Compound; Symmetry; System; Method; Remark; Ionization energy [eV]; expt.
LuH2Br; R-3m, no. 166; free-standing 2D crystal, 1 layer; r2SCAN+D4+SOC; -; 4.90; -
WMo2S6; Cm, no. 8; free-standing 2D crystal, 1 layer; rev-vdW-DF2; -; 6.09; -
scheelite LiYF4(001) surface; -; 13.3 Å film; r2SCAN+SOC; -; 9.21; -
ZrSe2; R-3m, no. 166; free-standing 2D crystal, 2 layers; HSE06+D3; -; 6.16; ZrSe2 (P-3m1): ionisation energy = 6.12 eV (single crystal, (001) face, photoemission)
MgCd2Zn2Se5(11-20) surface; R3m, no. 160; 4.1 Å film; r2SCAN+D3(BJ)-ATM; -; 6.11; -
In3Al2Sb5; Imm2; (100) surface, 9.0 Å film; TASK; -; 4.91; -
LiCl2(100) surface; P-1, no. 2; 17.5 Å film; r2SCAN; -; 7.23; -
PtSSe; R-3m; sheet, 1 layer; r2SCAN+D3(BJ); doubtful; 5.90; -
ScSeS(110) surface; P-1, no. 2; 11.5 Å film; r2SCAN+SOC; -; 6.14; -
BaO3(010) surface; Aea2, no. 41; 7.1 Å film; r2SCAN; -; 4.59; -
In4AlN2As3(11-20) surface; R3m, no. 160; 3.9 Å film; PBEsol; -; 5.18; -
LaTlSSe(11-20) surface; R3m, no. 160; 4.3 Å film; r2SCAN; -; 5.05; -
KLi2As(100) surface; Pmmn, no. 59; 8.9 Å film; PBEsol+D3(BJ); -; 3.58; -
Ba2CaWO6(010) surface; C2/m, no. 12; 11.8 Å film; SG4; -; 4.99; -
Ti2GeO6(110) surface; C2/c, no. 15; 7.7 Å film; r2SCAN; -; 8.36; -
Si(001) surface; P2_1/m, no. 11; 15.7 Å film, hydrogen-capped; HSE06; -; 4.58; -